First-principles data

Compound & Space group & System & Theory & Remark & Maximum zone-center phonon frequency (no LO-TO splitting) [cm-1] & experiment \\
\hline
In3GaAs2Sb2 & P-4m2 & - & DFT (PBE) & without LO-TO splitting & 206 & - \\
HfMoC & #62 & - & MACE-MPA-0 (machine-learned potential) & without LO-TO splitting & 510 & - \\
MoZr$_{2}$N$_{3}$ & #164 & - & SevenNet-l3i5 (machine-learned potential) & without LO-TO splitting & 449 & - \\
CoPtAl$_{2}$ & #225 & - & MACE-MPA-0 (machine-learned potential) & without LO-TO splitting & 305 & - \\
HfZrS4 & P21/m & - & DFT (PBEsol) & without LO-TO splitting & 350 & - \\
BN (boron nitride) & #42 & at 1 GPa & GFN1-xTB (tight binding) & without LO-TO splitting & 1261 & BN (hexagonal, AA' stacking, P63/mmc) at ambient pressure: highest zone-centre phonon = 1367 cm⁻¹ (infrared spectroscopy) \\
MnAuCoNi$_{5}$ & #47 & - & SevenNet-0 (machine-learned potential) & without LO-TO splitting & 247 & - \\
Li2Sr2Mg2O5 & P-3m1 & - & DFT (PBE) & without LO-TO splitting & 614 & - \\
MnP-type platinum silicide & - & - & PET-MAD-S 1.6 (machine-learned potential) & without LO-TO splitting & 382 & - \\
rocksalt scandium monosulfide & #225 & - & DFT (PBEsol) & without LO-TO splitting & 326 & - \\
CaCu$_{2}$Si$_{2}$ & #139 & at 6 GPa & DFT-LDA & without LO-TO splitting & 458 & - \\
ordered ZnSe$_{0.5}$S$_{0.5}$ & #115 & +2% biaxial strain in the (001) plane, other dimensions held & PBE+D3(BJ) & without LO-TO splitting & 271 & - \\
double perovskite Ba$_{2}$NiMoO$_{6}$ & - & - & DFT (PBE) & not the ground state; without LO-TO splitting & 722 & - \\
PtCu3Al8 & C222 & - & EAM (force field) & without LO-TO splitting & 295 & - \\
AlH$_{3}$ (alane) & #167 & -2.4% biaxial strain in the (0001) plane, other dimensions held & DFT (PBE) & without LO-TO splitting & 1981 & - \\
Co$_{3}$Ni$_{3}$Cd$_{2}$N$_{2}$ & #115 & - & PET-OMat-S (machine-learned potential) & without LO-TO splitting & 576 & - \\